DFT results

We ran ωB97X on ilmenite-type MnNiO3 (R-3) and found that its calculated energy gap is 8.24 eV. In experiments on MnNiO3 (rhombohedral, R-3), the band gap is 2.2 eV (nanostructure, UV-visible absorption).
When intermetallic Ti$_{2}$NiAg (P4/mmm, No. 123) (on the lattice of Sc2NiAg) is calculated with r2SCAN, the magnetization M is 0.72 μB/atom.
We ran HSE06 on Sr$_{2}$HfO$_{4}$ (strontium hafnium oxide) (Pbam, No. 55) (+3% biaxial strain in the (001) plane, other dimensions held) and found that its calculated E$_{g}$^dir is 4.928 eV, its strain energy is 21.58 meV/atom and its direction-averaged in-plane stress σ$_{ip}$ (positive for tension) is 7.178 GPa.
We ran LAK on intermetallic Ti$_{2}$Pd$_{3}$Ag (P4mm, No. 99) and found that its formation energy from the elements is -0.40 eV per atom.